Calculated properties

When Mn4AuC2As (P-6m2) is calculated with BEEF-vdW, the atomic volume is 11.8 Å3/atom.

We ran MEAM (force field) on B19 VPt (Pmma) (+2.4% uniaxial strain along [100]) and found that its atomic volume is 14.2 Å3/atom. In the lab, unstrained VPt (P4/mmm) shows a volume of 14.08 Å³/atom (diffraction).

When Fe3SnSe2 (P63/mmc) is calculated with r2SCAN+rVV10, the formation enthalpy is 0.02 eV/atom.

We ran GGA-PBEsol on Ca3 Cd1 (Cmcm) and found that its density of electronic states g(E) within roughly 0.2 eV on either side of the Fermi level is 1.129 states/eV per atom.

When Co4PtNi4 (I4/mmm) is calculated with EAM (force field) (remark: without LO-TO splitting), the highest phonon wavenumber at q = 0 (without LO–TO splitting) is 282 cm⁻¹.

We ran DFT-LDA on Cd3 Mg2 Te5 (R3m) (+1.6% biaxial strain in the (0001) plane) and found that its conduction-band effective mass is 0.08 mₑ.

We ran GGA-PBEsol on Br1 Eu2 P1 (R$\bar{3}$m) and found that its atomic volume is 26.5 Å3/atom. Experiment gives Br1 Eu2 P1 (R-3m) a volume of 30.39 Å³/atom (diffraction).

We ran PET-OMat-S (machine-learned potential) on Ba3 Co1 Nb2 O9 (P$\bar{3}$m1) (+6.75% shear strain between [0001] and [11-20]) and found that its E(ε) − E(0) is 10.87 meV/atom and its shear stress τ is 3.705 GPa.

We ran PET-OMat-S (machine-learned potential) on Co3 Si4 W1 (R3) and found that its atomic volume is 12.2 Å3/atom.

When Co1 Ir2 Rh1 Y2 (C2/m) is calculated with HSE, the atomic volume is 16.8 Å3/atom.

When Y2BiO2 (I4/mmm) (+1.2% uniaxial strain along [100]) is calculated with r²SCAN, the lattice constant c is 13.47 angstrom, the ρ$_{calc}$ is 6.871 g/cm³, the mean nearest-neighbour distance is 2.486 angstrom, the smallest first-neighbour distance of oxygen is 2.217 angstrom, the longest center-to-vertex distance in the O coordination polyhedron is 2.236 angstrom and the mean ε$_{trans}$ is -0.470 %. When unstrained Y2BiO2 (ThCr2Si2 type, I4/mmm) is measured, a = 3.873, c = 13.186 Å (polycrystal, reduced with Y, 75 mol% purity, powder XRD Rietveld).

When Cu1 Mn1 Pt12 Ta2 (I4/mmm) (-1% biaxial strain in the (001) plane) is calculated with GGA-PBEsol, the total magnetic moment per atom is 0.28 μB per atom.

When Al5 Ni2 Rh1 (Imm2) is calculated with SevenNet-l3i5 (machine-learned potential), the atomic volume is 13.4 Å3/atom.

When Cd1 Hg1 Mg4 S6 (P2/m) is calculated with TASK, the calculated VBM–CBM gap is 1.58 eV.

We ran MACE-MPA-0 (machine-learned potential) on Au3 La2 Pd2 (C2/m) and found that its formation enthalpy is -0.79 eV/atom.

When Ag3 Cu3 Sn2 (R3m) (at 6 GPa) is calculated with r²SCAN, the relative volume variation is -4.942 %.